compound  space group  system  functional  remark  result  expt.
rhombohedral IrBi₆O₁₂  R-3, rhombohedral  -  r2SCAN meta-GGA  -  density 10.10 g/cm³; energy above competing phases 57 meV/atom; cohesive energy 4.03 eV/atom  -
LiCuIn2Te4  P2221  -  r²SCAN+rVV10  -  energy of formation -0.53 eV/atom  -
AuCAs  P-1  -  r²SCAN+rVV10  -  density 9.68 g/cm³; energy above competing phases 90 meV/atom; cohesive energy 4.78 eV/atom; states at Fermi level 0.18 per eV per atom  -
tetragonal SiS₂  P4₂/nmc, tetragonal  -  r²SCAN+rVV10  -  net moment 0.00 μB/atom  -
BaSn2O5  Pbam  -  r2SCAN meta-GGA  -  volume 15.0 Å³/atom  -
triclinic AlWNi₂  P-1, triclinic  -  r2SCAN meta-GGA  -  volume 12.6 Å³/atom  -
orthorhombic Pd₂Ca₂O₅  Pnma, orthorhombic  -  r2SCAN meta-GGA  -  net moment 0.00 μB/atom  -
monoclinic Fe₃NiO₅F  P2₁, monoclinic  -  r²SCAN+U  -  bulk modulus 192 GPa  -
cubic Al₄Fe₇Ge₆  Im-3m, cubic  -  r2SCAN meta-GGA  -  energy of formation 0.00 eV/atom  -
trigonal Fe₄MnBaO₈  P-31m, trigonal  transition: Curie  HSE06 fit to orders  -  Curie-Weiss temperature by the fit to orders in HSE06 -1414 K  -
In2WO3  P21/c  -  HSE06 hybrid DFT  -  energy of formation -1.36 eV/atom  -
ZnIn2SiN4  P21/c  -  r2SCAN meta-GGA  -  density 6.06 g/cm³; energy above competing phases 77 meV/atom; cohesive energy 4.22 eV/atom  -
CoCrMoO4  Imma  -  r²SCAN+U  -  density 5.73 g/cm³; energy above competing phases 18 meV/atom  -
rhombohedral NiMn₃TiZr  R3m, rhombohedral  double counting: fixed, bands: r2scan, kelvin: 600  r²SCAN+DMFT at 600 K with a fixed double counting, paramagnetic  -  paramagnet's gap by DMFT 0.0 eV; paramagnet's largest lasting local moment along one axis by DMFT 1.34 μB; largest instantaneous local moment along one axis by DMFT 2.45 μB  -
monoclinic Bi₂AsS₂  C2/m, monoclinic  -  r²SCAN+D4  -  calculated least direct gap 0.55 eV  -
monoclinic BaTe₂O₇  P2/c, monoclinic  -  r2SCAN meta-GGA  -  density 5.81 g/cm³; energy above competing phases -12 meV/atom; cohesive energy 4.20 eV/atom  -
Mn3Ir4Ge  P-6m2  (10-10) surface  r2SCAN meta-GGA  -  surface energy 1.78 J/m2  -
triclinic NH₄Mo₂F₁₃  P1, triclinic  -  r²SCAN+rVV10  -  volume 11.3 Å³/atom  -
orthorhombic Fe₂As  Amm2, orthorhombic  (1 1 1)-oriented surface  r2SCAN meta-GGA  -  surface energy 0.63 J/m2  -
monoclinic NiFeAs₂  P2₁/m, monoclinic  (1 1 -1)-oriented surface  r2SCAN meta-GGA  -  surface energy 0.94 J/m2  -
monoclinic W₂In₂O₅  P2₁/c, monoclinic  -  r²SCAN+rVV10  -  net moment 0.00 μB/atom  -
orthorhombic TeSeO₄  Ima2, orthorhombic  -  r2SCAN meta-GGA  -  bulk modulus 35 GPa  -
monoclinic Ni₅MgAs₄  P2₁/m, monoclinic  -  r²SCAN+rVV10  -  net moment 0.00 μB/atom  -
rhombohedral Fe₆LiGe₄  R-3m, rhombohedral  -  r2SCAN meta-GGA  -  volume 13.1 Å³/atom  volume 13.13 Å³/atom (diffraction)
monoclinic B₂O₃  Cc, monoclinic  (0 1 0)-oriented surface  r2SCAN meta-GGA  -  surface energy 0.75 J/m2  B2O3 (phase not stated): mean surface energy 0.096 J/m² (solid)
orthorhombic Ru₂ZrO₆  Pmn2₁, orthorhombic  -  r2SCAN meta-GGA  -  volume 11.3 Å³/atom  -
SrCu2RhN3  Pm  -  r2SCAN meta-GGA  the magnetic order is undecided  net moment 0.03 μB/atom  -
monoclinic InCoBaO₄  P2₁, monoclinic  -  r²SCAN+U  -  energy of formation -1.96 eV/atom  -
triclinic TiGeMoS₄  P-1, triclinic  -  r²SCAN+rVV10  -  energy of formation -0.92 eV/atom  -
monoclinic V₂Zn₂O₇  P2₁/c, monoclinic  -  r2SCAN meta-GGA  -  calculated least direct gap 2.89 eV  -
monoclinic Fe₂Li₃SbO₆  Cm, monoclinic  -  r²SCAN+U  -  calculated least direct gap 2.14 eV  -
Th2NiP2  P63/mmc  (10-14) surface, no spin  r2SCAN meta-GGA  -  surface energy 1.47 J/m2  -